SrCaZn2Te2O10 [C2]
functional: DFT (r2SCAN)
calculated band gap: 2.57 eV

Al5P2As2Sb [Imm2]
functional: B3LYP
calculated band gap: 2.27 eV

SO2Cl2 [Fdd2]
functional: HSE06+D3
remark: doubtful: it relaxed to a cell whose proportions differ from the given one's by over 8%
calculated band gap: 5.93 eV

PtIn4 [Pm-3m], on the lattice of CoIn4
functional: HSEsol
calculated band gap: 0.00 eV

CrB4 (chromium tetraboride) [Immm], +1.6% uniaxial strain along [100]
functional: hybrid DFT (HSE06)
calculated band gap: 0.00 eV

SnGe3S2Se2 [R3m], at 6 GPa
functional: DFT (PBEsol)
calculated band gap: 0.00 eV

Rb2ZrCl6 (rubidium hexachlorozirconate) [R-3]
functional: HSE06+D3(BJ)
calculated band gap: 4.88 eV

TaNbGeSi3 [P4mm]
functional: hybrid DFT (HSE06)
calculated band gap: 0.00 eV

epsilon-indium sulphide
functional: r²SCAN+rVV10
calculated band gap: 1.08 eV
experimental value: In2S3 (beta, tetragonal, I41/amd): band gap 2.0 eV (single crystal, optical absorption)

CdAlPSe [R3m], on the lattice of CdAlAsSe
functional: DFT (PBEsol)
calculated band gap: 1.18 eV

ordered Sc0.75In0.25N [I4/mmm], at 3 GPa
functional: hybrid DFT (HSE06)
calculated band gap: 1.59 eV

La2CuAu [Amm2], on the lattice of La2PtAu
functional: hybrid DFT (HSE06)
calculated band gap: 0.00 eV